With r2SCAN, we obtain for orthorhombic V2WMoSi8 (space group Cmm2, no. 35) a density of states within about 0.4 eV of the Fermi energy of 0.304 states/eV per atom. With PET-OMat-S (machine-learned potential), we obtain for TaWMo2P4 (space group Amm2) a volume of 14.9 A^3/atom. With PBE, we obtain for hexagonal Na2AgSn (space group P63/mmc, no. 194) a density of states within about 0.2 eV of the Fermi energy of 0.559 states/eV per atom. Calculations on La-123 (LaBCO) with PBE yield a maximum first-shell bond length around copper of 2.227 Å. Calculations on monoclinic Nb2TiVS8 (space group Cm, no. 8) with MACE-MPA-0 (machine-learned potential) yield a formation enthalpy of -0.85 eV atom⁻¹. With PBE, we obtain for monoclinic ordered RuGe0.25Si0.75 (space group P21, no. 4) a computed Eg of 0.15 eV. Calculations on rhombohedral MgZnHf2O6 (space group R3, no. 146) ((11-20) in-plane biaxial strain of +1%) with PBE yield a computed lowest direct bandgap of 4.229 eV. Calculations on Cu (space group Fm-3m) (+1.5% biaxial strain in the (110) plane) with PBEsol yield a density of states within about 0.2 eV of the Fermi energy of 0.313 states/eV per atom and an avg. Fermi velocity vF of 10.64 10⁵ m/s. With PBE, we obtain for jadeite (NaAlSi2O6) ((001) in-plane biaxial strain of +0.75%) a hole effective mass mh* harmonically averaged over directions of 2.642 mₑ, an E_strain of 0.702 meV per atom and a mean in-plane normal stress in the tension-positive convention of 1.747 GPa. Calculations on tetragonal HgSn2ZnS4 (space group P4/nmm, no. 129) with MACE-MPA-0 (machine-learned potential) (remark: doubtful: it includes the strain energy of another functional's geometry) yield a formation enthalpy of -0.16 eV atom⁻¹. Calculations on cubic lead metastannate (space group Pm-3m, no. 221) (same cell size and shape as PbTiO3) with RPBE yield a computed Eg of 3.02 eV. As measured, unstrained PbSnO3 (Fd-3m) has a band gap of 2.8 eV (powder, UV-vis diffuse reflectance). Calculations on AgCuAu2Sn2 (space group Immm) with PBE yield a density of states within about 0.2 eV of the Fermi energy of 0.360 states/eV per atom.